Calculated properties

At the optB88-vdW level, PtSe<sub>6</sub>TiZr (P312) shows a ΔH<sub>f</sub> of -0.94 eV/atom.

At the GGA-PBEsol level, ZnC4H4SeS3 (P1) shows a ΔH<sub>f</sub> of -0.03 eV/atom.

At the BEEF-vdW level, BaPd<sub>2</sub>Si (R-3m) shows a ΔH<sub>f</sub> of -0.65 eV/atom.

At the GGA-PBEsol level, ZnTa<sub>2</sub>O<sub>6</sub> (zinc tantalate) (Imm2) shows a total (electronic + ionic) dielectric constant of 74.2. When ZnTa2O6 (Pbcn) is measured, the static permittivity is 38 (ceramic, 298 K).

At the HSE level, β-MoB (Cmcm) (+1.2% biaxial strain in the (100) plane) shows a cell volume per atom of 10.3 Å3/atom. As measured, unstrained MoB (I41/amd) has a volume of 10.23 Å³/atom (diffraction).

At the LDA+SOC level, ordered ScTa<sub>0.5</sub>Nb<sub>0.5</sub>Ge (P-4m2) (remark: doubtful: it includes the strain energy of another functional's geometry) shows a ΔH<sub>f</sub> of -0.66 eV/atom.

According to PBEsol+SOC, TiZnAl2 (I4/mmm) has a near-Fermi-level density of states (DOS, window half-width ≈ 0.2 eV) of 0.827 states/eV per atom and a mean carrier speed at the Fermi energy of 3.750 10⁵ m/s.

According to AM05, MnRh2Al3 (P4/mmm) has a near-Fermi-level density of states (DOS, window half-width ≈ 0.2 eV) of 0.485 states/eV per atom, a spin polarization near E<sub>F</sub> of -64.47 % and a largest local spin magnetic moment μ<sub>spin</sub> of 1.675 μB.

According to r²SCAN, AuPt3 (I4/mmm) has a density of 20.55 g/cm^3, a mean nearest-neighbour distance of 2.812 Å, a cell parameter a of 3.996 Å, a length of lattice vector c of 7.916 Å and an average nearest-neighbor distance at the 12-coordinate Pt site of 2.817 Å.

At the r²SCAN level, AgF<sub>2</sub>Na (R-3m) shows an average electron effective mass of 0.98 m_e.

According to GGA-PBEsol, Ag<sub>2</sub>AuC<sub>6</sub>LiNa<sub>2</sub> (C2) has a total (electronic + ionic) dielectric constant of 5.9.

At the r2SCAN+SOC level, CaYZn (Cm) shows a near-Fermi-level density of states (DOS, window half-width ≈ 0.4 eV) of 0.840 states/eV per atom.

According to HSE, Br<sub>6</sub>LuRbZn (P312) (remark: without LO-TO splitting) has a top zone-centre optical mode of 182 1/cm.

According to HSE, ScInN2 (P3m1) (-4.5% uniaxial strain along [1-100], other dimensions held) has a calculated minimum direct band gap of 2.497 eV.

At the r²SCAN level, CsF<sub>4</sub>PdRb (Pmmm) shows a calculated E<sub>g</sub> of 2.20 eV.

According to AM05, NbV (Fd-3m) (on the lattice of TaNb) has a near-Fermi-level density of states (DOS, window half-width ≈ 0.2 eV) of 1.903 states/eV per atom, a mean carrier speed at the Fermi energy of 3.491 10⁵ m/s and a spin polarization near E<sub>F</sub> of -10.07 %.